Computed values

When Ba2N (R-3m) is measured, the volume is 35.03 Å³/atom (293 K, diffraction). PBEsol+D3(BJ) predicts that Ba2N (dibarium nitride) (P4/nmm, tetragonal) has a volume of 40.0 Å³ per atom.
PBEsol predicts that CuTi4 (I4/mmm, tetragonal) has a calculated band gap of 0.00 eV.
PBEsol gives GaCdCuS3 (Cm, monoclinic) (+3% equibiaxial strain in (001)) (remark: without LO-TO splitting) a top optical phonon of 359 cm⁻¹.
LDA gives Br3F (Cmc2_1, orthorhombic) (at a pressure of 2 GPa) a lowest optical phonon at the zone centre (negative if imaginary) of 11.11 cm⁻¹.
HSE03 gives NiFe2B2 (P2/m, monoclinic) a volume of 9.1 Å³ per atom.
r2SCAN gives CoAg4 (I4/m, tetragonal) an energy of formation of 0.25 eV per atom.
PET-OMat-S (machine-learned potential) gives Co2TaSi2 (I4/mmm) an elastic constant C44 of 90.16 GPa, a Poisson's ratio (Hill average) of 0.304, a longitudinal speed of sound in a polycrystal of 5.977 km/s, a transverse speed of sound in a polycrystal of 3.173 km/s and an elastic Debye temperature of 451.7 K.
revTPSS gives NbTi2C (C2/m, monoclinic) a calculated band gap of 0.00 eV.
r2SCAN predicts that WK2OCl5 (I4mm, tetragonal) (with the lattice vectors of Rb2WOCl5) (remark: without LO-TO splitting) has a top optical phonon of 971 cm⁻¹.
SOGGA11 predicts that Na2CsSbSe3S (Cm, monoclinic) (remark: doubtful: it includes the strain energy of another functional's geometry) has an energy of mixing from CsNa2SbSe4 and CsNa2SbS4 in the I-42m structure of 4.061 meV/atom.
r2SCAN predicts that Cu2Ge (Fm-3m, cubic) has a volume of 14.8 Å³ per atom.
SCAN+rVV10 predicts that InSbTeSSe (Pm, monoclinic) (remark: doubtful: the cell and its end members may not have kept one structure) has an energy of mixing from InSbS2Se and InSbTe2Se in the P21/m structure of 59.85 meV/atom.
CHGNet 0.3.0 (machine-learned potential) predicts that Hf3BN2 (Immm, orthorhombic) (-1.5% equibiaxial strain in (001)) has a lowest optical phonon at the zone centre (negative if imaginary) of 93.93 cm⁻¹.
r2SCAN gives thortveitite-type scandium pyrogermanate (+1.5% equibiaxial strain in (100)) an energy relative to the unstrained cell of 3.567 meV/atom and a mean in-plane stress, positive in tension of 3.031 GPa.
SevenNet-l3i5 (machine-learned potential) gives Cd4S2SeTe (I-42m) a shear modulus (Hill average) of 14.22 GPa, a Young's modulus (Hill average) of 38.76 GPa, an elastic constant C11 of 58.68 GPa, an elastic constant C12 of 41.00 GPa, an elastic constant C13 of 41.56 GPa and an elastic constant C33 of 58.52 GPa.
r2SCAN predicts that CuAuRb2Se2 (C2/m, monoclinic) has a static permittivity of 7.3.
r2SCAN predicts that Zn2CuCd (P4/mmm, tetragonal) has a density of states within about 0.2 eV of the Fermi level of 0.183 states/eV per atom, a Drude plasma energy (mean over directions) of 8.323 eV, a Drude plasma energy (in the basal plane) of 8.585 eV, a Drude plasma energy (along c) of 7.771 eV, a resistivity times mean free path, ρλ (mean over directions) of 11.05 10⁻¹⁶ Ω m² and a resistivity times mean free path, ρλ (in the basal plane) of 10.44 10⁻¹⁶ Ω m².
r2SCAN predicts that CuMgSr (P4/nmm, tetragonal) has a resistivity from phonons at 300 K (in the basal plane) of 12.47 μΩ cm, a resistivity from phonons at 300 K (along c) of 37.70 μΩ cm, an electron-phonon coupling constant λ of 0.369 and an electrons' mean free path at 300 K of 9.579 nm.
r2SCAN gives In2AuPd (P4/mmm, tetragonal) a resistivity times mean free path, ρλ (in the basal plane) of 11.35 10⁻¹⁶ Ω m² and a resistivity times mean free path, ρλ (along c) of 12.81 10⁻¹⁶ Ω m².
GFN1-xTB (tight binding) gives In6P3As2Sb (P-4m2, tetragonal) a volume of 28.2 Å³ per atom.
HSE06 predicts that VTa5CN5 (P3m1, trigonal) has an energy of formation of -1.09 eV per atom.
HSE06 gives Al2In3P3Sb2 (R3m, rhombohedral) (with the lattice vectors of In3Al2P3As2) a calculated smallest direct gap of 0.469 eV.
optB88-vdW predicts that WMo3V6 (Amm2, orthorhombic) (remark: doubtful: it includes the strain energy of another functional's geometry) has an energy of mixing from V3W2 and V3Mo2 in the I4/mmm structure of 0.948 meV/atom.
r²SCAN+SOC predicts that Mn2SrSb2 (P-3m1, trigonal) (+1% equibiaxial strain in (0001)) (remark: not the ground state) has a density of states within about 0.2 eV of the Fermi level of 0.520 states/eV per atom, a largest spin moment on one atom of 4.085 μB and a largest orbital moment on one atom, in size of 0.020 μB.